Simulation summary

We ran optB88-vdW on a neutral Zr vacancy (site 1 of 5) in Hf2Zr5C3N4 (Cm) (42-atom cell) and found that its N(E) within ~0.4 eV of E_F is 0.242 states/eV per atom.
When calcium hydride fluoride (F-43m, no. 216) is calculated with r²SCAN+rVV10, the median optical transition energy is 9.210 eV.
When a Ge atom occupying an Al lattice site (GeAl) in Al2CoS4 (I4_1/amd, no. 141) (1 in 8) is calculated with DFT-PBEsol (remark: not the ground state), the total magnetization of the cell is 11 μB and the largest local magnetic moment (spin contribution) is 2.061 μB.
We ran BEEF-vdW on Mo3ReS10W (Cm, no. 8) (remark: doubtful: it includes the strain energy of another functional's geometry) and found that its ΔH_f is -0.8 eV atom⁻¹.
When a neutral missing Ga atom (VGa) (site 1 of 4) in Ga4In4SSe7 (P1, no. 1) (32-atom cell) is calculated with EV93, the calculated largest eigenvalue gap in the neighborhood of the Fermi level is 0.897 eV and the calculated HOMO-LUMO gap is 0.000 eV.
We ran DFT-r2SCAN on the (100) As2Ba4O surface (I4mm, no. 107) (12.6 Å film) and found that its E_vac − E_VBM is 2.2 eV.
We ran r²SCAN+rVV10 on Fe3Ga (Pm-3n, no. 223) and found that its N(E) within ~0.4 eV of E_F is 0.563 states/eV per atom, its degree of spin polarisation around E_F is -31.79 % and its largest local magnetic moment (spin contribution) is 2.720 μB. As measured, Fe3Ga (Fm-3m) has an ordered moment of 1.7 μB (for Fe).
When the (010) silver gallium sulfide surface (Pmn2_1, no. 31) (15.8 Å film) is calculated with DFT-r2SCAN, the E_vac − E_CBM is 4.9 eV.
When a neutral Ga-on-As antisite in Ga2NAs (R3m) (28-atom cell, from the pure elements) is calculated with SevenNet-l3i5 (machine-learned potential), the ΔE_f is 1.0 eV.
When Zn5S4Te (I-4) is calculated with MACE-MPA-0 (machine-learned potential), the elastic constant C44 is 40.91 GPa, the Poisson's ratio (Voigt–Reuss–Hill average) is 0.296, the longitudinal sound velocity v_l (polycrystalline) is 4.760 km/s, the aggregate shear-wave velocity V_S is 2.561 km/s and the Debye temperature derived from elastic moduli is 304.5 K.
When a neutral missing As atom (VAs) in AlAs2B2P (Imm2, no. 44) (30-atom cell, from the pure elements) is calculated with r²SCAN+rVV10 (remark: doubtful: it includes the strain energy of another functional's geometry), the ΔE_f is 4.6 eV.
We ran DFT-PBEsol on BaLi2Mg2Si2 (R-3m, no. 166) and found that its N(E) within ~0.2 eV of E_F is 0.136 states/eV per atom.
We ran DD-RSH-CAM on a Sr atom occupying an In lattice site (SrIn) (site 2 of 2) in bixbyite indium oxide (1 in 16) (remark: doubtful: the run may have ended in a false, metastable or unconverged electronic or spin state) and found that its calculated largest eigenvalue gap in the neighborhood of the Fermi level is 2.426 eV, its calculated HOMO-LUMO gap is 0.000 eV and its largest local magnetic moment (spin contribution) is 0.351 μB. In the lab, undoped In2O3 (bixbyite, Ia-3) shows a band gap of 2.9 eV (direct).
When an Al atom occupying a Mn lattice site (AlMn) in Ge2MnSe4 (R-3m, no. 166) (1 in 4) is calculated with BEEF-vdW (remark: doubtful: it relaxed to a cell whose proportions differ from the given one's by over 8%), the N(E) within ~0.4 eV of E_F is 0.298 states/eV per atom, the degree of spin polarisation around E_F is 27.60 %, the total magnetization of the cell is 9.096 μB and the largest local magnetic moment (spin contribution) is 3.314 μB.
We ran DFT-HSE06 on TiPdAu (I4mm) and found that its calculated E_gap is 0.0 eV.
We ran DFT-r2SCAN on a Ge atom occupying an As lattice site (GeAs) (5-fold site) in As3PPd4Sr2 (P-4m2, no. 115) (1 in 12) and found that its N(E) within ~0.4 eV of E_F is 0.468 states/eV per atom.